Calculated properties

Cd2ZnS2Te (P3m1, no. 156) | DSH | calculated widest gap near the Fermi level: 1.683 eV | calculated gap between filled and empty levels: 1.683 eV
Nb4AsP3 (Pc), neutral P-on-As antisite, 32-atom cell, from the pure elements | r2SCAN+rVV10 | defect formation energy: -0.68 eV
Cd5ZnS5Te (P3m1, no. 156), In_Cd center (site 1 of 5), 1 in 20 | PBEsol | calculated gap between filled and empty levels: 0.000 eV
Sr2TaN3 (C2/c, no. 15), P_N center (site 1 of 4), 1 in 12 | SCAN (remark: doubtful: it includes the strain energy of another functional's geometry) | substitution energy: 1.40 eV
TaCo2Al5 (I4/mmm, no. 139), V_Ta (q = 0) center, 40-atom cell | HSE06 | density of states within about 0.4 eV of the Fermi level: 0.178 states/eV per atom
YGa3As2N2 (Pmm2, no. 25) | mBEEF | density of states within about 0.4 eV of the Fermi level: 0.108 states/eV per atom
Hf2GaN (P63/mmc), neutral Hf vacancy, 32-atom cell | HSE06 | density of states within about 0.4 eV of the Fermi level: 0.247 states/eV per atom
SmNi2Si2 (I4/mmm, no. 139) | PBEsol | volume: 15.1 Å³/atom; vs measured: volume = 15.30 Å³/atom (diffraction)
Ga2AlN2P (Imm2), neutral Al-on-P antisite, 30-atom cell, from the pure elements | mBEEF (remark: doubtful: it includes the strain energy of another functional's geometry) | defect formation energy: 3.05 eV
ScRhCuSi2 (I-4m2, no. 119), (1 0 0) surface, 5.7 Å film | HSE06 | density of states within about 0.2 eV of the Fermi level: 0.609 states/eV per atom
ordered Ge2ZnO2Br0.5Cl1.5 (P1, no. 1) | r2SCAN+rVV10 | mean electron mass: 0.64 m_e
Ba3SrNb2O9 (P-3m1), Re substituting for Nb, 25% Re | AM05 | net spin moment of the cell: 2 μB | largest spin moment on one atom: 1.307 μB